DFT results

Experimentally, TlI (Pm-3m) has a volume of 36.99 Å³/atom (diffraction).
Q: What does PBEsol give for thallous iodide in F-43m?
A: The volume is 58 Å^3/atom.

Task: estimate the PBEsol result for HfNbO4 in P-4m2 (-0.75% uniaxial strain parallel to [100]).
Answer: volume 11 Å^3/atom

Q: What does PBE give for BaSrZr2S6 in P-6m2?
A: The volume is 25 Å^3/atom.

Q: What does PET-OMAD-S (machine-learned potential) give for VSiC2 in P3m1 (-0.8% isotropic strain within the (0001) plane)?
A: The volume is 11 Å^3/atom.

Q: What does rev-vdW-DF2 give for Sn2SSeTe2 in P3m1?
A: The volume is 28 Å^3/atom.

Measurements on SiO2 (P3121) find a volume of 12.58 Å³/atom (diffraction).
Q: What does rigid-ion Morse (force field) give for silicon dioxide in P6_322 (remark: doubtful)?
A: The volume is 17 Å^3/atom.

Task: estimate the LDA result for Cs2LiLaI6 in Fm-3m.
Answer: volume 41 Å^3/atom

Task: estimate the PBE+D3(BJ) result for TiSnSe4 in P-3m1 (+0.5% isotropic strain within the (0001) plane).
Answer: volume 23 Å^3/atom

Task: estimate the PBE result for KHgCl3 in Pm-3m (under an applied pressure of 1 GPa).
Answer: volume 29 Å^3/atom

Q: What does PBE+U give for Ca3CoGe2O8 in C2/c?
A: The volume is 13 Å^3/atom.

Task: estimate the PET-OMat-S (machine-learned potential) result for IrPtGe2 in Pmn2_1 (under an applied pressure of 9 GPa).
Answer: volume 16 Å^3/atom

Task: estimate the SevenNet-0 (machine-learned potential) result for Ba2OBr2 in Cmmm.
Answer: volume 32 Å^3/atom